First-principles data

Q: What does r²SCAN give for tetragonal UCoSb<sub>2</sub> (#129)?
A: The volume is 22 Å³/atom.

Q: What does r2SCAN+rVV10 give for ZrGaP (P4/nmm)?
A: The net magnetic moment is 0.0 μB/atom.

Q: What does our DFT code (LDA) give for deuterium in iridium containing 220 ppm ruthenium at 530 °C?
A: The migration barrier is 0.476 eV, the trap's binding energy is 0.0791 eV, the log10 of the apparent Sieverts' constant in mol/(m³ Pa^½) is -4.66 and the log10 of the permeability in mol/(m s Pa^½) is -14.53.

Task: estimate the HSE06 result for orthorhombic Ca<sub>3</sub>Sb<sub>2</sub> (#62).
Answer: calculated least direct gap 1.32 eV

Task: estimate the r²SCAN result for orthorhombic CaB<sub>4</sub>O<sub>7</sub> (#31).
Answer: formation energy -2.8 eV/atom
As measured, CaB4O7 (amorphous) has a formation enthalpy of -786.2 kcal/mol (298 K, glass).

Task: estimate the r²SCAN result for tetragonal PrNiAs<sub>2</sub> (#119) (remark: 4f levels left out).
Answer: calculated band gap 0.0 eV

Task: estimate the r²SCAN result for orthorhombic SrMgF<sub>4</sub> (#36).
Answer: volume 13 Å³/atom
In the lab, SrMgF4 (P21) shows a volume of 13.20 Å³/atom (150 K, diffraction).

Task: estimate the r²SCAN result for tetragonal ThUNi<sub>2</sub>Sn<sub>2</sub> (#115).
Answer: calculated band gap 0.2 eV

Q: What does r²SCAN give for tetragonal WOsSi<sub>3</sub> (#107)?
A: The formation energy is -0.2 eV/atom.

Q: What does r2SCAN+rVV10 give for tetragonal SnF<sub>4</sub> (#139)?
A: The net magnetic moment is 0.0 μB/atom.

Q: What does r²SCAN give for an orthorhombic ZrNbGe(001) slab (#62)?
A: The surface energy is 2.2 J/m2.

Q: What does r²SCAN give for NiThN2 (P-421m)?
A: The volume is 13 Å³/atom.

Task: estimate the r2SCAN+rVV10 result for CaAlSiH (P3m1).
Answer: density 2.31 g/cm³, energy above competing phases 4 meV/atom and cohesive energy 3.76 eV/atom

Task: estimate the r2SCAN+rVV10 result for hexagonal Ba<sub>3</sub>BiN (#194).
Answer: volume 34 Å³/atom

Task: estimate the r²SCAN result for monoclinic ZrPd<sub>2</sub> (#12) (spin-unpolarized).
Answer: formation energy -0.7 eV/atom

Task: estimate the HSE06 result for monoclinic Fe<sub>5</sub>S<sub>12</sub> (#12).
Answer: calculated band gap 0.4 eV

Task: estimate the r²SCAN result for monoclinic AcAsO<sub>4</sub> (#14).
Answer: density 6.80 g/cm³, energy above competing phases -384 meV/atom and cohesive energy 5.61 eV/atom

Task: estimate the r²SCAN result for trigonal BaGa<sub>2</sub>H<sub>2</sub> (#164).
Answer: density 5.29 g/cm³, energy above competing phases -92 meV/atom, cohesive energy 3.03 eV/atom and states at Fermi level 0.04 per eV per atom

Task: estimate the PET-OMat, on slabs that it relaxed and DFT didn't result for orthorhombic BaZnF<sub>4</sub> (#36).
Answer: mean surface energy of the equilibrium shape, from slabs that a learned potential alone relaxed 0.40 J/m², share of the equilibrium shape on its main form of face, from slabs that a learned potential alone relaxed 36 %, flatness of the equilibrium shape, from slabs that a learned potential alone relaxed 1.38, elongation of the equilibrium shape, from slabs that a learned potential alone relaxed 1.25 and sphericity of the equilibrium shape, from slabs that a learned potential alone relaxed 0.90

Q: What does VASP (mBJ) give for Al<sub>3</sub>InP<sub>4</sub> (thickness 0.65 µm, doping 3e16 cm⁻³) (remark: an upper limit)?
A: The log10 of the tunnelling current at breakdown is -20 A/cm².

Q: What does our DFT code (LDA, rigid bands) give for H/Si<sub>6</sub>/CH3 at a sheet electron density of 1.55×10¹³ cm⁻²?
A: The Stark shift of the gap is -102 meV.

Task: estimate the r2SCAN+rVV10, averaged at 300 K result for rhombohedral PbSnO<sub>3</sub> (#148).
Answer: mean hole mass 1.33 mₑ

Task: estimate the r²SCAN result for a V<sub>O</sub> (q = 0) center in rhombohedral BaSnAs<sub>2</sub>O<sub>6</sub> (#166) (oxygen-rich environment).
Answer: formation energy 3.7 eV

Task: estimate the r²SCAN result for orthorhombic La<sub>2</sub>AuSi (#38).
Answer: volume 27 Å³/atom

Task: estimate the r2SCAN+U, at the ground state's structure result for monoclinic Sr<sub>2</sub>BeBr<sub>6</sub> (#5).
Answer: estimated depth of Eu²⁺'s 5d level below the conduction band 1.39 eV

Q: What does r²SCAN give for tetragonal Ta<sub>9</sub>O<sub>21</sub>(AsO<sub>4</sub>) (#82)?
A: The electronic permittivity by r2SCAN is 4.53.

Task: estimate the r²SCAN result for Ti2Pb2O (P-3m1).
Answer: net magnetic moment 0.0 μB/atom

Q: What does r2SCAN+rVV10 give for the (0001) surface of Ba2CuO2Cl (R-3m)?
A: The surface energy is 0.6 J/m2.

Task: estimate the HSE06 result for ScZrN2 (R-3m).
Answer: net magnetic moment 0.0 μB/atom

Task: estimate the DFT code (PBEsol) result for HfO2: polar orthorhombic HfO2 with 2 H added, in charge state +2, structure 1676e0.
Answer: energy from the start -0.39 eV

Q: What does HSE06 give for orthorhombic CsLaSiS<sub>4</sub> (#62)?
A: The calculated band gap is 3.8 eV.

Q: What does PBE give for tetragonal La<sub>2</sub>AsTe (#123)?
A: The volume is 32 Å³/atom.